Calculated properties

With GGA-PBE, we obtain for WGeSi2O8 (Pm) a lattice constant a of 4.470 Å, a lattice constant b of 2.753 Å, a lattice constant c of 9.042 Å, a density of 6.578 g/cm³, a mean distance to the nearest neighbour of 1.834 Å and a β of the conventional cell of 91.39 °.

With GGA-PBEsol, we obtain for rutile MgF₂ (P4₂/mnm, No. 136) (-2.4% isotropic strain within the (001) plane) a strain normal to the (001) plane of 1.673 %.

Calculations on RuCoSi4 (R-3m) with MACE-MPA-0 (machine-learned potential) yield an elastic constant C11 of 197.9 GPa, an elastic constant C12 of 142.5 GPa, an elastic constant C13 of 149.3 GPa, an elastic constant C33 of 218.6 GPa and an elastic constant C44 of 30.08 GPa.

With GGA-PBE, we obtain for Ta (Im-3m) a lattice constant a of 3.319 Å, a density of 16.43 g/cm³ and a mean distance to the nearest neighbour of 2.875 Å. Measurements on it find a = 3.298 Å (bcc, 298 K, X-ray diffraction) and a density of 16.6 g/cm³ (cubic).

With GGA-PBE, we obtain for NiSb2 (Pnnm) (-1% biaxial strain in the (010) plane) a lattice constant a of 5.169 Å, a lattice constant b of 6.405 Å, a lattice constant c of 3.857 Å, a density of 7.861 g/cm³, a mean distance to the nearest neighbour of 2.554 Å and a shortest distance from Ni to its first shell of neighbours of 2.554 Å. In the lab, NiSb2 (Pnnm) shows a = 5.184, b = 6.318, c = 3.481 Å (diffraction, on the paper's own axes). In the lab, unstrained NiSb2 (nisbite, Pnnm) shows a density of 8 g/cm³ (calculated from X-ray cell).

Calculations on tetragonal NiTi (P4/nmm, No. 129) (+3% isotropic strain within the (001) plane) with GGA-PBEsol yield a lattice constant a of 3.153 Å, a lattice constant c of 5.459 Å, a density of 6.519 g/cm³, a mean distance to the nearest neighbour of 2.498 Å, a shortest distance from Ti to its first shell of neighbours of 2.498 Å and a longest distance from Ti to its first shell of neighbours of 3.153 Å. Experiment gives unstrained NiTi (phase not stated) a density of 6.45 g/cm³ (near-equiatomic alloy).

Calculations on monoclinic NaCO₂ (P2₁/c, No. 14) (-1% [010] uniaxial strain) with PET-OMAD-S (machine-learned potential) yield an energy relative to the unstrained cell of 0.299 meV/atom and a uniaxial stress, positive in tension of -0.797 GPa.

Calculations on orthorhombic In₂O₃ (Pbcn, No. 60) with PET-OMat-S (machine-learned potential) yield a volume of 12.9 Å³/atom. When In2O3 (R-3c) is measured, the volume is 12.61 Å³/atom (diffraction).

Calculations on tetragonal PtCu (P4/mmm, No. 123) (pressure: 6 GPa) with AM05 yield a mean Fermi velocity of 4.053 10⁵ m/s.

Calculations on Heusler AlRu₂Ti (Fm3̄m, No. 225) with GGA-PBEsol yield a bulk modulus of 229 GPa.

Calculations on rock-salt LaAs (Fm-3m) with GGA-PBE yield a volume of 29.9 Å³/atom. When it is measured, the volume is 28.72 Å³/atom (diffraction).

With GGA-PBEsol, we obtain for tetragonal MoZrSiGe (P4/mmm, No. 123) a density of 7.476 g/cm³, a mean distance to the nearest neighbour of 2.669 Å, a lattice constant a of 4.445 Å, a lattice constant c of 6.473 Å and a mean distance from the Mo site to its 12 nearest neighbours of 2.788 Å.

Calculations on trigonal S (P3₂21, No. 154) with PBE+D3(BJ) yield a hole mass (harmonic mean over directions) of 0.812 m_e.

Calculations on tetragonal Al₂GaScN₄ (P4mm, No. 99) (-3% [100] uniaxial strain) with GGA-PBE yield a lattice constant c of 8.545 Å, a density of 4.910 g/cm³, a mean distance to the nearest neighbour of 2.036 Å, a shortest distance from Ga to its first shell of neighbours of 2.063 Å, a longest distance from Ga to its first shell of neighbours of 2.366 Å and a mean transverse strain of 0.610 %.

Calculations on NiPO4 (P3121) with MACE-MPA-0 (machine-learned potential) yield an elastic constant C44 of 22.86 GPa, a Poisson's ratio (Hill average) of 0.227, a longitudinal speed of sound in a polycrystal of 4.061 km/s, a transverse speed of sound in a polycrystal of 2.413 km/s and an elastic Debye temperature of 327.8 K.

Calculations on WRhCo2 (P4/mmm) with GGA-PBEsol yield a magnetic moment of 0.12 μB/atom.